Computed values

- GaInPSb (#17), +2% (001) biaxial strain: r2SCAN average volume per atom 27.7 Å3/atom
- Ge4PdPt3Zr4 (#6): PET-OMat-S (machine-learned potential) average volume per atom 17.4 Å3/atom
- HfZr2CrC4 (P1), Cm order: PBEsol average volume per atom 11.5 Å3/atom
- C4N5S3 (#2), under 3 GPa: r²SCAN+D3(BJ) average volume per atom 12.0 Å3/atom [experiment: C4N5S3 (P-1) at ambient pressure: volume = 14.26 Å³/atom (293 K, diffraction)]
- SbBr3 (P-31m): LDA average volume per atom 31.6 Å3/atom [experiment: SbBr3 (P212121): volume = 34.39 Å³/atom (diffraction)]
- GeS3 (#11), under 1.5 GPa: r²SCAN+rVV10 average volume per atom 20.3 Å3/atom
- CaCuSe4Zn2 (#121), uniaxial [110] strain of -1.2%: PET-MAD-S 1.6 (machine-learned potential) average volume per atom 24.9 Å3/atom
- Au2InSn (Pm), Pm order with 100% unlike pairs: PBEsol average volume per atom 22.4 Å3/atom
- Cu3HfRhTi (#99): PBEsol average volume per atom 14.2 Å3/atom
- Co3Cu2Nb4Ni3 (#6), +1.6% (001) biaxial strain: r2SCAN average volume per atom 13.0 Å3/atom
- COS (#160), under 1 GPa: r²SCAN+D3(BJ) average volume per atom 18.7 Å3/atom
- C5Nb2Ta2V (#160): PBEsol average volume per atom 10.6 Å3/atom
- Hf4Mn (#72), -0.5% (001) biaxial strain: PBEsol average volume per atom 19.4 Å3/atom
- Au8Zr (#139): PBEsol average volume per atom 17.4 Å3/atom
- AuIn5La (#123): r²SCAN+SOC average volume per atom 25.5 Å3/atom
- Ni2ReRh5 (#139): MACE-MPA-0 (machine-learned potential) average volume per atom 13.6 Å3/atom
- Pb4Sn2Te3Se3 (C2/m): r2SCAN average volume per atom 31.3 Å3/atom
- F6NbZn (#225), -1% (001) biaxial strain: PET-MAD-S 1.6 (machine-learned potential) average volume per atom 15.6 Å3/atom
- CuInSbSe4 (#74): r2SCAN average volume per atom 24.6 Å3/atom
- CoNi (#164): PET-OMat-S (machine-learned potential) average volume per atom 10.8 Å3/atom
- AgH6RbSi (#149): HSE06 average volume per atom 14.2 Å3/atom
- Sc5Sb4S (I4/m): PET-OMat-S (machine-learned potential) average volume per atom 24.0 Å3/atom
- Co2Si2U (#69), +3% (001) biaxial strain: r2SCAN (remark: doubtful) average volume per atom 15.3 Å3/atom
- FeGa3Ge2Sc3 (#189): r2SCAN average volume per atom 16.9 Å3/atom
- Cu6In2BiSb (P-6m2): optPBE-vdW average volume per atom 19.1 Å3/atom
- thortveitite-type In2O7Si2, uniaxial [001] strain of +1%: PBEsol average volume per atom 12.1 Å3/atom [experiment: unstrained In2O7Si2 (C2/m): volume = 11.89 Å³/atom (300 K, diffraction)]
- Li3Ni7 (#12): PET-OMat-S (machine-learned potential) average volume per atom 10.8 Å3/atom
- Ag3Ni6Ru (#156): PBEsol average volume per atom 12.7 Å3/atom
- Al3As2P (#119): GFN1-xTB (tight binding) average volume per atom 21.5 Å3/atom
- AlAsIn2N2 (#156), -1% (0001) biaxial strain: GAM average volume per atom 18.3 Å3/atom
- A15 AlMo3 (#223), +0.75% (111) biaxial strain: CHGNet 0.3.0 (machine-learned potential) average volume per atom 15.6 Å3/atom
- Pb2Zn2S3Te (Amm2): PBEsol average volume per atom 26.9 Å3/atom